First-principles data

HSE predicts that substitutional La on the Ba site (site 1 of 2) in Ba3ScRu2O9 in P-3m1 (1 out of 6) has a net spin moment of the cell of 1 μB and a largest spin moment on one atom of 1.929 μB. HSE predicts that the (1 0 0) facet of barium thioaluminate (BaAl2S4) in P4/nbm (t_film = 7.7 Å) has a surface energy of 0.2 J/m2. GGA-PBEsol predicts that Au7CdAg2 in C2/m has a density of states within about 0.4 eV of the Fermi level of 0.264 states/eV per atom and an energy of mixing from Au7Ag3 and Au7Cd3 in the C2/m structure of -6.741 meV/atom. r²SCAN gives substitutional W on the Ni site in A15 V3Ni (1 out of 8) a density of states within about 0.4 eV of the Fermi level of 1.151 states/eV per atom. DFT-LDA predicts that a (1 0 0)-oriented CrPd2Au6 surface in C2/m (t_film = 11.5 Å) (remark: not the ground state) has a work function of 5.0 eV. r²SCAN predicts that Pb4ZnSn3Se4Te4 in C2/m has a formation energy of -0.4 eV/atom. HISS predicts that substitutional Pt on the Au site in SrCaAuSi3 in Fmmm (1 out of 4) has a density of states within about 0.4 eV of the Fermi level of 0.180 states/eV per atom. DFT-LDA predicts that Sn substituting for Sb in GaAl3Sb4 in I-42m (1 in 20) (remark: doubtful: it includes the strain energy of another functional's geometry) has a substitution energy of 1.0 eV. DFT-LDA gives ordered Ba0.5Sr0.25Ca0.25 in F-43m a density of states within about 0.4 eV of the Fermi level of 1.246 states/eV per atom. MACE-MPA-0 (machine-learned potential) gives LuGaB2O5N in P1 (far pair) an interaction energy of the pair (negative for attraction) of 0.211 eV. GW (G0W0@r2SCAN) predicts that substitutional Au on the Zr site in scheelite-type zirconium orthosilicate (1 out of 8) has a calculated widest gap near the Fermi level of 2.901 eV and a calculated gap between filled and empty levels of 1.401 eV. Measurements on undoped ZrSiO4 (I41/amd) find a band gap of 7.1 eV (estimate from synchrotron-excited luminescence spectra). HSE predicts that the (110) surface of LaTa2Ru3 in P4/mmm (6.6 Å film) has a work function of 3.8 eV.